DFT results

## C6H7NS3 in P21/m
rVV10 results
theoretical band gap Eg: 1.19 eV

## AlB5N6 in P3m1, at 6 GPa
PBE0@PBE results
theoretical band gap Eg: 5.21 eV

## MgSiBi2 in P4/mmm, tetragonal
hybrid DFT (HSE06) results
theoretical band gap Eg: 0.00 eV

## Ti3MoSi4C8 in R3m, rhombohedral, under an applied pressure of 1.5 GPa
MS1 results
theoretical band gap Eg: 0.00 eV

## Ir4Pt6Ni2CuAu3 in P1, triclinic, under an applied pressure of 3 GPa
hybrid DFT (HSE06) results
theoretical band gap Eg: 0.00 eV

## BaMgNH in P6_3mc, hexagonal
DD-r2SCANH results
theoretical band gap Eg: 3.15 eV

## Ta2CoAl3 in P6_3/mmc, hexagonal
DFT (PBEsol) results
theoretical band gap Eg: 0.00 eV

## Sn2HfF8 in C2/m, monoclinic, under biaxial strain of -1.5% in the (001) plane
evGW0@r2SCAN results
theoretical band gap Eg: 6.68 eV

## Ca2AsI in P3m1, trigonal
GW (G₀W₀@PBE) results
theoretical band gap Eg: 3.02 eV

## Ni3S4 in Fd-3m, cubic
WC results
theoretical band gap Eg: 0.00 eV

## Ti12CO3N2 in Cmm2, orthorhombic
hybrid DFT (HSE06) results
theoretical band gap Eg: 0.00 eV

## TiSe2 in P6_3mc, hexagonal, +1.6% (0001) biaxial strain, out-of-plane dimension fixed
HSE06+D3(BJ) results
remark: doubtful
theoretical band gap Eg: 0.29 eV
observed: unstrained TiSe2 (1T, normal state (1x1x1), P-3m1): band gap 0.08 eV (300 K, ARPES)

## C4H7I2NS2 in Cc, monoclinic
DSH+SOC results
theoretical band gap Eg: 4.06 eV

## CrMoRu6 in P-6m2, hexagonal
DFT (PBEsol) results
theoretical band gap Eg: 0.00 eV

## InAu2Al2P5 in C222_1, orthorhombic, using the InGa2Al2P5 cell parameters
hybrid DFT (HSE06) results
theoretical band gap Eg: 0.00 eV

## FeCoMn4 in P21/m
hybrid DFT (HSE06) results
theoretical band gap Eg: 0.00 eV

## chalcopyrite MgSiAs2, [100]–[001] shear strain: +1.5%
hybrid DFT (HSE06) results
theoretical band gap Eg: 1.83 eV
observed: unstrained MgSiAs2 (I-42d): optical gap 1.83 eV (at an unstated temperature)

## ordered Y2Se0.5Te2.5 in C2/m, monoclinic, using the Y4STe5 cell parameters
hybrid DFT (HSE06) results
theoretical band gap Eg: 0.00 eV

## HfNb6C2N5 in Imm2, at 4 GPa
DFT (r2SCAN) results
theoretical band gap Eg: 0.00 eV

## BaMn2Al2 in I4/mmm, tetragonal
DFT (PBEsol) results
theoretical band gap Eg: 0.00 eV

## Pd3In in Pm-3m, cubic, under biaxial strain of +1.2% in the (110) plane
PBEsol+DMFT results
theoretical band gap Eg: 0.00 eV

## TiOCl, 2D sheet
HSEsol results
theoretical band gap Eg: 0.00 eV

## Ag2ZnBr2I2 in P1
RS-DDH results
theoretical band gap Eg: 3.74 eV

## OI2 in I4_1/amd, tetragonal, under an applied pressure of 0.5 GPa
HSE06+D3(BJ) results
theoretical band gap Eg: 0.00 eV

## Zr6RuIn2 in P-62m, hexagonal
HSEsol results
theoretical band gap Eg: 0.00 eV

## FrKMnF5 in Pmmm, orthorhombic
AK13 results
theoretical band gap Eg: 1.46 eV

## Au2Al2C3 in R3m
revTPSS results
theoretical band gap Eg: 0.00 eV

## MgMnZn in P4/nmm, tetragonal
hybrid DFT (HSE06) results
theoretical band gap Eg: 0.00 eV

## Mg2RhAl3 in R-3m, at 15 GPa
MVS results
theoretical band gap Eg: 0.00 eV

## Tl2SCl4Br2 in I4/mmm, tetragonal, using the Tl2SeCl4Br2 cell parameters
GLLB-SC results
theoretical band gap Eg: 3.17 eV

## Li2SnF6 in P321, trigonal, under biaxial strain of -1% in the (10-10) plane
hybrid DFT (HSE06) results
remark: doubtful: the cell isn't fully relaxed
theoretical band gap Eg: 8.01 eV

## Pb2Cd2SnSe5 in P-1, triclinic
HSE12s results
theoretical band gap Eg: 0.88 eV